Computed values

At the HSE level, Pt4NiHg intermetallic (P4/mmm) (remark: doubtful) shows a magnetic moment per atom of 0.31 μB/atom.
At the optB86b-vdW level, lanthanum trialuminide (R-3m) shows a cell volume per atom of 21.1 Å^3/atom.
At the WC level, the rubidium tin antimonide RbSnSb (R3m) (remark: doubtful: the gap is so narrow that the bands may be inverted) shows an electron effective mass m* of 0.08 m0.
At the r2SCAN+rVV10 level, ZrRu2N3 (P4/mmm) shows a near-Fermi-level density of states (DOS, window half-width ≈ 0.4 eV) of 0.624 states/eV per atom, a spin polarisation in the vicinity of the Fermi level of -43.70 % and a largest on-site spin moment of 1.084 μB.
According to GGA-PBEsol, AgRbK2OI2 (I4mm) (remark: doubtful) has a direction-averaged hole mass mh (harmonic mean) of 2.752 m0.
According to PBEsol+SOC, delafossite CoO2Pd (R-3m) has a near-Fermi-level density of states (DOS, window half-width ≈ 0.2 eV) of 0.198 states/eV per atom.
According to rVV10, 1T-hafnium disulphide (remark: without LO-TO splitting) has a highest-frequency Γ mode without LO–TO splitting of 321 cm-1. In experiments on it, the highest zone-centre phonon is 336 cm⁻¹ (single crystal, Raman scattering).
According to PET-OMAD-S (machine-learned potential), half-Heusler GePtTi (F-43m) has a cell volume per atom of 17.3 Å^3/atom.
According to SevenNet-l3i5 (machine-learned potential), C5Mo2Si3 (R3m) (under uniaxial strain of -1.5% in the [0001] direction, other dimensions fixed) has a softest optical mode frequency at q = 0 (negative if unstable) of 58.01 cm-1.
According to r²SCAN, ordered AlP0.25As0.5Sb0.25 (P-42m) (under uniaxial strain of +2.4% in the [110] direction, other dimensions fixed) has a nearest-neighbor distance averaged over all atoms of 2.470 angstrom, a minimum first-shell distance around Al of 2.428 angstrom and a maximum first-shell Al–neighbour separation r_max of 2.625 angstrom.
At the BLYP level, AgIn intermetallic (P21/m) shows a calculated energy gap of 0.00 eV.
According to TPSS, the tungsten ruthenium silicide WRu3Si2 (P4/mmm) has a cell volume per atom of 13.2 Å^3/atom.